First-principles data

With LAK, we obtain for Hf2ZrTi3Nb3Ga3 in Cmm2 (remark: doubtful: it includes the strain energy of another functional's geometry) a formation energy of -0.24 eV/atom.

With BEEF-vdW, we obtain for Mg2ZnC3N6 in C2/m a volume of 11.2 Å³/atom.

Calculations on CoPd5 in P-62m (+1.5% biaxial strain in the (10-10) plane) with MS-B86bl yield a density of states within about 0.2 eV of the Fermi level of 1.314 states/eV per atom, a spin polarisation near the Fermi level of -74.12 % and a largest spin moment on one atom of 2.333 μB.

Calculations on Re2N in P63/mmc with r²SCAN yield a lattice constant a of 2.838 Å, a lattice constant c of 9.816 Å, a density of 18.74 g/cm³ and a mean distance to the nearest neighbour of 2.167 Å. Measurements on Re2N (P63/mmc) find a = 2.83, c = 9.88 Å (synchrotron powder X-ray diffraction).

With LDA, we obtain for NbRhCo2Ni2 in Imm2 (remark: doubtful) a formation energy of -0.22 eV/atom.

Calculations on Ba3GeO5 in P-43m with BLYP yield a mean electron effective mass of 0.42 m_e.

With mBEEF, we obtain for LaZnAsO in R-3m (remark: doubtful: it includes the strain energy of another functional's geometry) a formation energy of -2.05 eV/atom.

With HSE06, we obtain for Cs2MgGeCl6 in Fm-3m (remark: without LO-TO splitting) a highest zone-center phonon frequency of 264 cm-1.

With PBEsol, we obtain for Mg3SSe2 in Immm (under an applied pressure of 5 GPa) a lowest optical phonon at the zone centre (negative if imaginary) of 115.2 cm⁻¹, a mean lattice thermal conductivity at 300 K of 11.49 W/(m K) and a mean lattice thermal conductivity at 300 K with a single isotope of each element of 11.83 W/(m K).

With HSE06, we obtain for Ag3PO4 in I-42m a calculated band gap of 1.67 eV.

With optB88-vdW, we obtain for NiCu2 in C2/m a formation energy of 0.03 eV/atom.

Calculations on AgCdPO4 in I-4 (lattice parameters set to NaCdPO4 values) with r²SCAN yield a mean distance to the nearest neighbour of 1.740 Å and a mean distance from the Ag site to its 4 nearest neighbours of 2.321 Å.

Calculations on V2O5 in P-1 with PBEsol yield a volume of 12.9 Å³/atom. In the lab, V2O5 (Pmmn) shows a volume of 12.91 Å³/atom (diffraction).

With HSE12, we obtain for TaPtSi in P63mc a density of states within about 0.2 eV of the Fermi level of 0.401 states/eV per atom.

Calculations on YNbO4 in P2/c (under an applied pressure of 7.5 GPa) with PBEsol yield a calculated smallest direct gap of 3.779 eV. Experiment gives YNbO4 (C2/c) at ambient pressure an optical gap of 4.1 eV (absorbance spectrum).

With HSE06, we obtain for SrCa2TeSe2 in Cm a mean distance from Te to its 6 nearest neighbours of 3.151 Å and a mean distance from Se to its 6 nearest neighbours of 3.080 Å.

Calculations on GeSi2 in I41/amd (ε_biax = +2.4% in the (001) plane, all other strains zero) with PET-OMat-S (machine-learned potential) yield an energy relative to the unstrained cell of 13.26 meV/atom and a mean in-plane stress, positive in tension of 3.995 GPa.

With r²SCAN, we obtain for Ruddlesden-Popper Ba2SnO4 in I4/mmm (-1.6% isotropic strain within the (001) plane) (remark: without LO-TO splitting) a highest zone-center phonon frequency of 667 cm-1.

Calculations on ZrAgIn in F-43m with LDA yield a shear modulus (Hill average) of 47.04 GPa, a Young's modulus (Hill average) of 123.9 GPa, an elastic constant C11 of 165.3 GPa, an elastic constant C12 of 86.68 GPa, an elastic constant C44 of 53.02 GPa and a Poisson's ratio (Hill average) of 0.317.

Calculations on Mg2Sc2Au2AgZn in P-4m2 with r²SCAN yield a density of states within about 0.2 eV of the Fermi level of 0.525 states/eV per atom.

With PBEsol, we obtain for ordered In0.5Ga0.5BN2 in Amm2 (remark: doubtful) a formation energy of -0.31 eV/atom.

With PET-OMat-S (machine-learned potential), we obtain for Pb5S4Se in C2/m a lowest optical phonon at the zone centre (negative if imaginary) of 29.46 cm⁻¹.

Calculations on Ti2ZnSi in P4/mmm with SevenNet-0 (machine-learned potential) yield an elastic constant C44 of 68.71 GPa, a Poisson's ratio (Hill average) of 0.310, a longitudinal speed of sound in a polycrystal of 6.119 km/s, a transverse speed of sound in a polycrystal of 3.208 km/s and an elastic Debye temperature of 436.4 K.

Calculations on Ga7NP3Bi3 in R3m with r²SCAN yield a formation energy of -0.03 eV/atom.